DFT results

At the PET-OMat-S (machine-learned potential) level, Nb₂CrN₃ (#187) shows a mean atomic volume of 10.3 Å3/atom. According to optB88-vdW, NbWS4 (P-6m2) has a mean atomic volume of 18.9 Å3/atom. According to SevenNet-l3i5 (machine-learned potential), FeRu (#123) (uniaxial strain ε = +1% along [100]) has a mean atomic volume of 12.3 Å3/atom. At the r2SCAN+D3(BJ) level, Re₂SeTe₃ (#11) shows a mean atomic volume of 24.3 Å3/atom. According to LDA, PtNi₃SiGe₃ (#6) has a mean atomic volume of 13.4 Å3/atom. Measurements on unstrained TiO2 (Pbca) find a volume of 10.72 Å³/atom (diffraction). At the SevenNet-0 (machine-learned potential) level, brookite (titanium(IV) oxide) ((001) in-plane biaxial strain of +1%) shows a mean atomic volume of 11.2 Å3/atom. According to GGA-PBE, WPtSi (#62) has a mean atomic volume of 14.7 Å3/atom. At the PET-OMat-S (machine-learned potential) level, NiPdSi (F-43m) shows a mean atomic volume of 14.1 Å3/atom. According to LDA, NbBiI (#156) has a mean atomic volume of 26.8 Å3/atom. According to PET-MAD-S 1.6 (machine-learned potential), La₂GaAlO₆ (#123) (under an applied pressure of 2.5 GPa) has a mean atomic volume of 11.1 Å3/atom. At the r²SCAN level, K₆ZnSe₄ (#186) shows a mean atomic volume of 32.3 Å3/atom. At the rigid-ion Morse (force field) level, GeSi₃O₈ (#149) (ordering with P312 symmetry, 38% of pairs unlike) shows a mean atomic volume of 17.6 Å3/atom. Experiment gives TiCo2 (Fd-3m) a volume of 12.55 Å³/atom (diffraction). According to r²SCAN, C15 TiCo₂ has a mean atomic volume of 11.9 Å3/atom. According to PET-MAD-S 1.6+D3(BJ) (machine-learned potential), aluminium monoselenide (#12) has a mean atomic volume of 26.2 Å3/atom. Experiment gives unstrained In2O3 (R-3c) a volume of 12.61 Å³/atom (diffraction). According to GGA-PBE, corundum-type In2O3 (R-3c) (+2% biaxial strain in the (0001) plane) has a mean atomic volume of 13.5 Å3/atom. According to GGA-PBEsol, Hf₂WMoN₄ (#12) (uniaxial strain ε = -1.2% along [010]) has a mean atomic volume of 10.6 Å3/atom.